## Sr(N3)2 (Fddd)
r²SCAN results
bulk modulus: 42 GPa
experiment: bulk modulus = 49.1 GPa

## ZrHfCN (R3m, no. 160)
r²SCAN+rVV10 results
bulk modulus: 260 GPa

## ZnGeAsP (Cc, no. 9)
r²SCAN results
bulk modulus: 77 GPa

## Cs2Te (Fm-3m)
r²SCAN+rVV10 results
bulk modulus: 12 GPa

## Ag6TlTe2 (silver thallium telluride) (P4/mmm, no. 123)
r²SCAN results
bulk modulus: 40 GPa

## bismuthinite (Bi2S3) (Pnma)
r²SCAN+rVV10 results
bulk modulus: 36 GPa
experiment: bulk modulus = 36.6 GPa

## Li4ZrTiN4 (lithium zirconium titanium nitride) (P-3m1, no. 164)
r²SCAN results
bulk modulus: 140 GPa

## Sr2Pd2Pt2P3 (strontium palladium platinum phosphide) (I-4m2, no. 119)
r²SCAN results
bulk modulus: 118 GPa

## PtBi8Si7O28 (P1, no. 1)
r²SCAN results
bulk modulus: 50 GPa

## ScNiB2 (scandium nickel boride) (Pnma, no. 62)
r²SCAN results
bulk modulus: 194 GPa

## perovskite-type Rh3LaB
r²SCAN results
bulk modulus: 175 GPa

## antiperovskite AlSc3C (Pm-3m, no. 221)
r²SCAN+rVV10 results
bulk modulus: 108 GPa